| compound | space group | case | experimental value | functional | remark | result |
|---|---|---|---|---|---|---|
| CuMgVO4(OH) | P212121 | - | - | HSE06 | - | calculated band gap 3.83 eV |
| Re2Si3 | I4/mmm | - | - | vdW-DF-cx | - | net magnetic moment μ 0.00 μB per atom |
| Sn3Se2S | No. 62 | - | - | r2SCAN+rVV10 | - | mean atomic volume 26.4 Å^3/atom |
| GaIrSe3 | P-3m1 | - | - | Boltzmann equation in r2SCAN+rVV10 | - | coherence fraction κ_C/(κ_P + κ_C) at 300 K from r2SCAN BTE calculations 0.00 %; mean phonon Γ/ω at 300 K (r2SCAN BTE) 0.50 % |
| WCrO4 | No. 12 | - | - | HSE06 | - | calculated minimum direct band gap 2.01 eV; density 7.99 g/cm^3; signed distance to the hull of all other phases (positive above) -26 meV per atom |
| calcium metatantalate | No. 162 | - | CaTa2O6 (Pnma): volume 12.41 Å³/atom (diffraction) | PBE0 | - | mean atomic volume 13.4 Å^3/atom |
| SnSc2O4 | No. 62 | (100) surface plane | - | r2SCAN | - | valence band maximum below the vacuum level 5.00 eV |
| W2Sn3O9 | No. 176 | (21-30) surface plane | - | r2SCAN | - | surface energy per unit area 0.37 J m-2 |
| zinc gallium oxide | No. 91 | - | - | HSE06 | - | calculated band gap 3.68 eV |
| CaPr2YZn2 | P21/m | - | - | r2SCAN | 4f moments left out | net magnetic moment μ 0.00 μB per atom |
| CrLi3F6 | No. 14 | - | - | r2SCAN+U | - | mean atomic volume 9.6 Å^3/atom |
| Sn2PbO6 | No. 60 | - | - | DEVSIM, from AMSET on HSE06's bands | - | on-state drain current per unit width of the n-channel device 914 μA/μm |
| Al2Ga4P4S3 | No. 36 | - | - | r2SCANh | - | mean atomic volume 21.1 Å^3/atom |
| Th3GaN5 | No. 62 | no spin | - | r2SCANh | - | enthalpy of formation -1.48 eV/atom |
| MoTiC2 | No. 14 | - | - | r2SCAN | - | mean atomic volume 10.2 Å^3/atom |
| Ba3C4N2 | No. 14 | temperature: 300 | - | Boltzmann equation in PET-MAD, on a structure that the potential relaxed and DFT didn't | - | average κ_L at 300 K (MLIP, BTE) 1.98 W m-1 K-1; largest principal value of the lattice thermal conductivity tensor at 300 K (machine learning interatomic potential, phonon BTE) 2.23 W m-1 K-1; LTC in the most thermally resistive direction at 300 K from the phonon Boltzmann equation with MLIP force constants 1.76 W m-1 K-1; MLIP-based Boltzmann-transport lattice thermal conductivity anisotropy (highest/lowest direction) at 300 K 1.27; directionally averaged lattice thermal conductivity κ_L of the isotopically pure crystal at 300 K from the phonon BTE with an ML potential 1.99 W m-1 K-1; phonon ⟨Γ/ω⟩ at 300 K (MLIP, BTE) 4.28 % |